Calculated properties

Q: What does r²SCAN give for a (001)-oriented intermetallic Ti₃TaMo₈ surface (space group Immm) (4.8 Å thick)?
A: The calculated band gap is 0.00 eV.

Task: estimate the HSE06 result for the (010) surface of Hf5Ga (space group Cmmm) (13.1 Å film).
Answer: calculated band gap 0.00 eV

Task: estimate the PBEsol result for a (110)-oriented intermetallic La₂PdGa surface (space group P4/mmm) (5.1 Å thick).
Answer: calculated band gap 0.00 eV

Q: What does r²SCAN give for a (010)-oriented intermetallic Au₂ZnAl₂ surface (space group Pmmn) (10.8 Å thick)?
A: The calculated band gap is 0.00 eV.

Q: What does r²SCAN give for a (110)-oriented intermetallic CaAuGa surface (space group C2/m) (7.8 Å thick)?
A: The calculated band gap is 0.00 eV.

Task: estimate the r2SCAN+SOC result for the (100) surface of Au2SnBi (space group Pmmn) (11.0 Å film).
Answer: calculated band gap 0.00 eV

In the lab, bulk CuAlTe2 (I-42d) shows a band gap of 2.06 eV.
Q: What does r2SCAN+D3(BJ)+SOC give for an isolated sheet of copper aluminum telluride (CuAlTe₂) (space group Pm) (2 monolayers)?
A: The calculated band gap is 1.19 eV.

Task: estimate the BEEF-vdW result for intermetallic La₂Zn₃Ga₂ (space group C2/m).
Answer: calculated band gap 0.00 eV

Task: estimate the r2SCAN+rVV10+SOC result for intermetallic TaNbPt₄Al₁₀ (space group Cmmm).
Answer: calculated band gap 0.00 eV

Task: estimate the HSE06 result for terbium platinum phosphide (TbPtP) (space group P6̄m2).
Answer: calculated band gap 0.00 eV

Q: What does r2SCAN+SOC give for a (110)-oriented intermetallic Rh₃Cu₇ surface (space group C2/m) (14.1 Å thick)?
A: The calculated band gap is 0.00 eV.

Q: What does HSE06 give for the (110) surface of HoAsO4 (space group I41/amd) (7.5 Å film) (remark: doubtful)?
A: The calculated band gap is 5.30 eV.

Q: What does HSE12s give for a (101̄0) surface slab of intermetallic Sc₂Co₃Al (~9 Å thick, indexed on the ordered crystal's axes, outermost Co replaced by Ni)?
A: The calculated band gap is 0.00 eV.

Q: What does HSE06 give for a (311)-oriented Cu3Au-type Ir₃V surface (3.4 Å thick)?
A: The calculated band gap is 0.00 eV.

Q: What does r2SCAN-L give for LuSc3Nb4Si4 (space group I4mm)?
A: The calculated band gap is 0.00 eV.

Task: estimate the HSE06 result for a (001) film of Ta2W3 (about 8 Å thick ({100} on the underlying cubic axes), with Mo for the outermost W).
Answer: calculated band gap 0.00 eV

Task: estimate the r²SCAN result for the (001) surface of terbium scandium germanide (TbScGe) (space group I4/mmm) (7.7 Å thick).
Answer: calculated band gap 0.00 eV

Task: estimate the HISS result for the (112̄0) surface of cesium chromium selenide (CsCrSe₂) (space group R3̄m) (9.6 Å thick).
Answer: calculated band gap 1.29 eV

Task: estimate the HSE06 result for a (001)-oriented intermetallic YRh₂Zn₄ surface (space group P4₂/mnm) (10.3 Å thick).
Answer: calculated band gap 0.00 eV

Task: estimate the HSE06 result for a (010) surface slab of iron cobalt boride (FeCo₂B) (≈10 Å thick, Co → Pd substitution at the outermost Co sites).
Answer: calculated band gap 0.00 eV

Q: What does N12 give for a (001) surface slab of intermetallic Cr₂Rh₅ (thickness ≈ 10 Å, indexed as {11-23} in the underlying hexagonal cell, Ni substituted for the outermost Rh)?
A: The calculated band gap is 0.00 eV.

Q: What does HSEsol give for the (101̄0) surface of tantalum molybdenum nitride (TaMo₂N₃) (space group P3̄1m) (4.3 Å thick)?
A: The calculated band gap is 0.00 eV.

Q: What does r²SCAN give for a (0001) surface slab of manganese gallium silicide (Mn₂Ga₂Si) (~10 Å thick, indexed on the ordered crystal's axes)?
A: The calculated band gap is 0.00 eV.

Q: What does HSE06 give for ordered PbSe₀.₄Te₀.₆ (space group Immm)?
A: The calculated band gap is 0.93 eV.